At the rev-vdW-DF2 level, MoPF (No. 187) shows a net magnetization of 0.1 μB/atom. At the PBE level, Cd3ZnO4 (C2/m) shows a mass density of 7.637 g/cm^3, an average nearest-neighbor distance ⟨dNN⟩ of 2.270 Å, an a-axis length of 10.95 Å, a unit-cell parameter b of 3.288 Å, a unit-cell parameter c of 5.729 Å and an interaxial angle β in the conventional cell of 100.1 °. According to PBE, NaLaSn2O6 (No. 123) has a c33 of 267.7 GPa, a c44 of 61.18 GPa, a νH of 0.280, a longitudinal wave speed cL in a polycrystal of 6.370 km/s, an isotropic aggregate VS of 3.523 km/s and a Debye characteristic temperature from elastic data of 489.0 K. According to revPBE, a freestanding sheet of ZrVSb2Cl2 (remark: doubtful: it includes the strain energy of another functional's geometry) has a formation enthalpy of -0.6 eV/atom. According to PBEsol, Pb3HfTi2O9 (No. 8) has a mean atomic volume of 13 Å³/atom. According to PET-OMat-S (machine-learned potential), Y2MnIrPb2 (No. 115) has a c44 of 18.56 GPa. According to PBEsol, Ga2AlInAsBi3 (No. 8) (-1% strain applied along the [010] axis) has a largest Al–ligand distance in the first coordination shell of 2.837 Å and a strain averaged over the two transverse directions of 0.321 %. According to rev-vdW-DF2, ordered MoReS0.5Se3.5 (No. 156) (pressure: 4 GPa) has a mean atomic volume of 19 Å³/atom. At the HSE06 level, a freestanding sheet of Bi3SbTe6 shows a computed minimum direct band gap of 1.548 eV. According to LDA, VSnSe4 (No. 156) (pressure: 1.5 GPa) has a DOS near EF (about ±0.2 eV) of 0.437 states/eV per atom, a spin polarization near the Fermi level of 59.22 % and a maximum spin magnetic moment on a single atom of 1.165 μB. At the PBEsol level, TlBiS2 (No. 166) shows a mean atomic volume of 26 Å³/atom. Measurements on it find a volume of 26.59 Å³/atom (295 K, diffraction). According to PBEsol, TiTaO4 (No. 65) (pressure: 10 GPa) has a largest O–ligand distance in the first coordination shell of 2.009 Å and a (V − V0)/V0 of -3.965 %. At the r2SCAN level, AuAg2CuIn (No. 160) (pressure: 6 GPa) shows a (V − V0)/V0 of -5.038 %. At the r2SCAN level, GeTe (F-43m) shows a mean atomic volume of 38 Å³/atom. As measured, GeTe (Fm-3m) has a volume of 27.16 Å³/atom (diffraction). At the PBEsol level, PtPdSi2 (No. 11) (-1.5% strain applied along the [100] axis) shows a largest Pt–ligand distance in the first coordination shell of 2.919 Å and a strain averaged over the two transverse directions of 0.486 %. According to MACE-MPA-0 (machine-learned potential), ordered Hf0.25Zr0.75O2 (No. 115) (-0.8% strain applied along the [001] axis) has a strain energy per atom of 0.627 meV atom⁻¹ and an applied uniaxial stress (σ > 0 for tension) of -2.183 GPa. At the LDA level, Ge2SbGaS5 (No. 156) (remark: doubtful: the gap is so narrow that the bands may be inverted) shows an average electron effective mass of 0.26 m_0. According to WC, ordered CdSe0.5Te0.5 (No. 115) (remark: without LO-TO splitting) has a top zone-centre optical mode of 170 1/cm. According to PBE, Ge15Si (P3m1) has an a-axis length of 4.058 Å, a unit-cell parameter c of 26.61 Å, a mass density of 4.889 g/cm^3, an average nearest-neighbor distance ⟨dNN⟩ of 2.483 Å, a shortest Si nearest-neighbour distance of 2.452 Å and a largest Si–ligand distance in the first coordination shell of 2.469 Å. According to PBEsol, Ba2NdSbO6 (No. 148) (-2.4% strain applied along the [0001] axis) has a strain averaged over the two transverse directions of 0.698 %. At the SevenNet-0 (machine-learned potential) level, VCrMo2N4 (No. 164) ((0001) plane strained biaxially by -1.2%) shows a mean atomic volume of 9 Å³/atom. According to LDA, ordered Si2.5Ge0.5C2 (No. 160) (remark: doubtful: this method may have relaxed the cell to another structure than the given one) has a DOS near EF (about ±0.2 eV) of 0.203 states/eV per atom. At the r2SCAN level, LaIrGe (No. 109) shows a formation enthalpy of -0.9 eV/atom. At the PBE+D3(BJ) level, TaTe2 (No. 194) shows a DOS near EF (about ±0.4 eV) of 0.581 states/eV per atom. At the MACE-MPA-0 (machine-learned potential) level, a freestanding sheet of MgI2 (-0.8% in-plane uniaxial strain perpendicular to the shortest lattice vector) shows a strain energy per atom of 0.292 meV atom⁻¹ and a uniaxial stress as force per unit width (positive for tension) of -0.230 N/m. At the PBE level, VTaO4 (No. 65) (uniaxial ε_[001] = +2.4%, ε⊥ = 0) (remark: doubtful: the average over energy may be far from the value at the Fermi level itself, and can even change the other way) shows a DOS near EF (about ±0.2 eV) of 0.584 states/eV per atom. At the PBEsol level, GeSiO4 (Cmmm) shows a mass density of 5.239 g/cm^3, an average nearest-neighbor distance ⟨dNN⟩ of 1.815 Å, an a-axis length of 6.084 Å, a unit-cell parameter b of 6.140 Å, a unit-cell parameter c of 2.795 Å and a mean bond length between the Ge site and its 6 nearest neighbours of 1.886 Å. At the MEAM (force field) level, MnFe2Ni3 (No. 123) ((001) plane strained biaxially by +1%) shows a mean atomic volume of 12 Å³/atom. According to LDA, ordered Sn0.5Ge0.5S (No. 129) has a formation enthalpy of -0.3 eV/atom. According to Tersoff (force field), GeSi2 (No. 156) (biaxially strained by -2.4% in the (11-20) plane, cell otherwise fixed) (remark: without LO-TO splitting) has a top zone-centre optical mode of 552 1/cm. At the PBEsol level, ordered Sc0.75Al0.25N (No. 6) shows a hole conductivity effective mass (directional harmonic mean) of 0.389 m_0, an arithmetic mean of the Voigt and Reuss shear moduli of 67.46 GPa, a Young's modulus (Voigt–Reuss–Hill average) of 178.6 GPa, a νH of 0.324 and a longitudinal wave speed cL in a polycrystal of 8.412 km/s. At the PET-OMAD-S (machine-learned potential) level, Sn2CSe6 (No. 21) (pressure: 6 GPa) shows a mean atomic volume of 28 Å³/atom.